Simulation summary

r²SCAN+rVV10 gives YAlI6 (P-1) a net magnetic moment μ of 0.00 μB/atom.
r²SCAN+U predicts that 6H-BaFeO3 (P63/mmc, #194) (remark: the magnetic order is undecided) has a net magnetic moment μ of 0.00 μB/atom. When BaFeO3 (cubic perovskite, Pm-3m) is measured, the saturation moment per atom is 0.7 μB (powder, in a saturating field, magnetisation).